First-principles data

Calculations on Ca3Pd4P4 (space group Pmmm, no. 47) with PBEsol+DMFT at 600 K with a fixed double counting, paramagnetic yield a gap in the paramagnetic DMFT spectral function of 0.0 eV, a correlation-induced mass enhancement calculated with DMFT of 1.02, a DMFT electronic specific heat coefficient per formula unit of 6.7 mJ/(mol K²), an equal-time local moment from DMFT of 0.711 μ_B and a long-time μ_loc (DMFT) of 0.03 μ_B.
Calculations on hexagonal Laves phase TaFe2 with r2SCAN+DMFT at 600 K with a fixed double counting, paramagnetic yield a gap in the paramagnetic DMFT spectral function of 0.0 eV, a largest DMFT instantaneous on-site magnetic moment (z component) of 1.90 μ_B and a long-time μ_loc (DMFT) of 0.55 μ_B. Experiment gives it a band gap of 0 eV (metallic, no gap).
With PBEsol+DMFT at 600 K with U = 6.6 eV and a fixed double counting, paramagnetic, we obtain for Sc3Fe7B2 (space group P63/mmc, no. 194) (u: 6.6, double counting: fixed, bands: pbesol, kelvin: 600) a gap in the paramagnetic DMFT spectral function of 0.0 eV, a correlation-induced mass enhancement calculated with DMFT of 2.31, a DMFT electronic specific heat coefficient per formula unit of 136.2 mJ/(mol K²), a largest long-time local moment (z component, paramagnetic DMFT) of 1.01 μ_B and a largest DMFT instantaneous on-site magnetic moment (z component) of 2.08 μ_B.
Calculations on Mn3Ga (space group Fm-3m) (double counting: fixed, bands: pbesol, kelvin: 600) with PBEsol+DMFT at 600 K with a fixed double counting, paramagnetic yield a gap in the paramagnetic DMFT spectral function of 0.0 eV, a largest long-time local moment (z component, paramagnetic DMFT) of 3.50 μ_B and a largest DMFT instantaneous on-site magnetic moment (z component) of 3.68 μ_B. When Mn3Ga (tetragonal DO22, I4/mmm) is measured, the band gap is 0 eV (a metal, no gap).